DFT results

Task: estimate the PBEsol result for Ba2AuP [Fm-3m] ((111) in-plane biaxial strain of +1.5%, no out-of-plane cell relaxation).
Answer: E_strain 3.944 meV per atom and avg. in-plane stress (+ = tension) 1.401 GPa

Q: What does HSE06 give for Li2MgZnN2 [R3m] (shear strain of +4.5% between the [11-20] and [1-100] directions)?
A: The theoretical Eg^dir is 2.556 eV.

Q: What does PET-OMat-S (machine-learned potential) give for Y6AlGaN2 [Fm-3m] (shear strain of +4.5% between the [110] and [001] directions) (remark: without LO-TO splitting)?
A: The highest phonon wavenumber at q = 0 (without LO–TO splitting) is 428 cm⁻¹.

Task: estimate the LDA result for cesium tin bromide [I4/mcm].
Answer: ΔHf -1.63 eV/atom

Task: estimate the r2SCAN+SOC result for Sc4PdNi2Cu [R-3m].
Answer: volume 16.5 Å³/atom

Task: estimate the WC result for TaNbMoRh [P4mm].
Answer: near-Fermi-level density of states (DOS, window half-width ≈ 0.2 eV) 0.755 states/eV per atom and mean Fermi velocity ⟨vF⟩ 3.906 10⁵ m/s

Task: estimate the r2SCAN result for Cu3AsS4 [P-43m] (+3% biaxial strain in the (111) plane).
Answer: volume 18.9 Å³/atom
Measurements on unstrained Cu3AsS4 (Pmn21) find a volume of 18.46 Å³/atom (diffraction).

Task: estimate the vdW-DF3-opt1 result for InAl3N2As2 [P3m1].
Answer: near-Fermi-level density of states (DOS, window half-width ≈ 0.2 eV) 0.086 states/eV per atom